Task: estimate the PBE+U result for Gd2AuCd11 [Pmc21].
Answer: ΔEf -0.15 eV per atom

Q: What does DFT (PBEsol) give for NiMgTi2O6 [#146]?
A: The ΔEf is -2.62 eV per atom.

Task: estimate the DFT (PBEsol) result for BaIn2Si2 [#99].
Answer: ΔEf -0.03 eV per atom

Q: What does r2SCAN meta-GGA give for thorium monosilicide (ThSi) [#221]?
A: The ΔEf is -0.38 eV per atom.
Experiment gives ThSi (Pnma) a formation enthalpy of -126 kJ/mol, or -0.653 eV/atom (298 K).

Q: What does DFT (PBEsol) give for Ga2Al2Sb3As [#42]?
A: The ΔEf is -0.16 eV per atom.

Q: What does DFT (PBEsol) give for ZrSi3O8 [#5]?
A: The ΔEf is -2.95 eV per atom.

Q: What does DFT (PBE) give for LaIrGe3 [#107]?
A: The ΔEf is -0.73 eV per atom.

Q: What does SevenNet-l3i5 (machine-learned potential) give for TaMo3 [#65]?
A: The ΔEf is -0.10 eV per atom.

Q: What does DFT (PBEsol) give for Si3Ge5 [#8]?
A: The ΔEf is 0.03 eV per atom.

Q: What does rev-vdW-DF2 give for AuScAsCl [#156]?
A: The ΔEf is -0.72 eV per atom.

Q: What does PBE+D3(BJ) give for antiperovskite Ca3PbO?
A: The ΔEf is -1.65 eV per atom.

Q: What does SevenNet-0 (machine-learned potential) give for HfZrC2O8 [#119]?
A: The ΔEf is -2.31 eV per atom.

Task: estimate the PBE+U result for SrCo2Si2O7 [#31].
Answer: ΔEf -2.65 eV per atom

Task: estimate the MACE-MPA-0 (machine-learned potential) result for CsHSO4 [P21/c].
Answer: ΔEf -1.74 eV per atom
In the lab, it shows a formation enthalpy of -1.7525 eV/atom.

Q: What does r2SCAN meta-GGA give for TaCrMoC3 [#156]?
A: The ΔEf is -0.21 eV per atom.

Q: What does DFT (PBE) give for LaYCr2O6 [#146]?
A: The ΔEf is -2.78 eV per atom.

Task: estimate the PET-OMat-S (machine-learned potential) result for Cr2CoPd [#123].
Answer: ΔEf 0.12 eV per atom

Task: estimate the r2SCAN meta-GGA result for ScRuP [P-62m] (remark: doubtful: it includes the strain energy of another functional's geometry).
Answer: ΔEf -1.28 eV per atom

Task: estimate the DFT-LDA result for MgZn3O4 [#6] (remark: doubtful: it includes the strain energy of another functional's geometry).
Answer: ΔEf -1.97 eV per atom

Task: estimate the r2SCAN meta-GGA result for ZrWN2 [R-3m].
Answer: ΔEf -0.92 eV per atom

Task: estimate the PET-OMAD-S+D3(BJ) (machine-learned potential) result for W4Se5Te3 [#8].
Answer: ΔEf -0.36 eV per atom

Q: What does MACE-MPA-0 (machine-learned potential) give for AgAuSn8 [#21]?
A: The ΔEf is -0.02 eV per atom.

Task: estimate the DFT (PBE) result for aluminum trichloride (AlCl3) [#63].
Answer: ΔEf -1.38 eV per atom
Measurements on AlCl3 (C2/m) find a formation enthalpy of -704.3 kJ/mol (298.15 K, evaluated thermochemical table).

Task: estimate the DFT-LDA result for Ag3Zn3AlSn [Pm] (remark: doubtful: it includes the strain energy of another functional's geometry).
Answer: ΔEf 0.05 eV per atom

Task: estimate the DFT (PBEsol) result for BST 50/50 (BaSrTi2O6) [#225].
Answer: ΔEf -3.24 eV per atom

Task: estimate the r2SCAN meta-GGA result for YScCo2Ga10 [#47] (remark: doubtful: it includes the strain energy of another functional's geometry).
Answer: ΔEf -0.44 eV per atom

Task: estimate the PBE+D3(BJ) result for Mo4SSe7 [#156].
Answer: ΔEf -0.72 eV per atom

Q: What does r2SCAN meta-GGA give for niobia (Nb2O5) [#65] (remark: doubtful: it includes the strain energy of another functional's geometry)?
A: The ΔEf is -2.92 eV per atom.
As measured, Nb2O5 (phase not stated) has a formation enthalpy of -462.96 kcal/mol (298 K).

Q: What does MACE-MPA-0+D3(BJ) (machine-learned potential) give for BaTi2SnO6 [#123]?
A: The ΔEf is -2.87 eV per atom.

Task: estimate the DFT (PBE) result for Pb6HgZnS8 [#10].
Answer: ΔEf -0.46 eV per atom

Task: estimate the WC result for Zn4SnSe5 [I4/mmm] (remark: doubtful: it includes the strain energy of another functional's geometry).
Answer: ΔEf -0.41 eV per atom

Task: estimate the r2SCAN meta-GGA result for Li4NiHg2Sn [#160].
Answer: ΔEf -0.34 eV per atom